Crystal  Space group  Case  Theory  Calculated smallest direct gap [eV]  observed
Pb₂HfZrO₆ (lead hafnium zirconium oxide)  P4/mmm  -  PBE0@PBE  4.197  -
SiSe₂  Ibam  in the SiS₂ lattice  PBE0  3.034  -
BaHgTe2  R-3m  -  GW (G0W0 from PBEsol)  0.672  -
Cu₂Se (copper selenide)  Pn3̄m  -  DFT-LDA  1.685  Cu2Se (fluorite, Fm-3m): band gap 1.2 eV (300 K, direct, uncertain)
RbYS₂ (rubidium yttrium sulfide)  R3̄m  -2% (112̄0) biaxial strain  HSE06@PBE  4.001  -
CdZn₂O₃ (cadmium zinc oxide)  P6₃mc  +1.6% [0001] uniaxial strain  HSE06@PBE  1.601  -
tetragonal perovskite BaTiO₃  -  under uniaxial strain of +1% in the [001] direction, other dimensions fixed  GW (G0W0 from LDA)  3.987  unstrained BaTiO3 (tetragonal, P4mm): smallest direct gap 3.05 eV (single crystal, 298 K, from k^2 extrapolation, optical absorption edge)
AlBN2  Amm2  at 1 GPa  r2SCAN0  5.419  -
Mg₃ZnO₄ (magnesium zinc oxide)  Pm3̄m  -  DFT (PBE)  3.180  -
rock-salt CsCl  Fm-3m  at 1.5 GPa  HSE06@PBE  6.493  CsCl (Pm-3m) at ambient pressure: band gap 8.3 eV
ZrMo₂O₈ (zirconium molybdenum oxide)  P3̄m1  +0.75% (0001) biaxial strain  PBE+D3(BJ)  3.194  -
Ga₆Te₃Se₂S  -  2D form  PBE0  2.487  -
SnGeO₄  Cmmm  +1% [001] uniaxial strain  HSE06@PBE  2.292  -
InGaPSb  P3m1  at 1.5 GPa  LAK  0.767  -
Ga₂B₂N₃As  Pmm2  P = 3 GPa  HSE06@PBE  1.372  -
TiSnS₄ (titanium tin sulfide)  -  2D form, strained +2.4% along both in-plane axes  DFT (r2SCAN)  0.981  -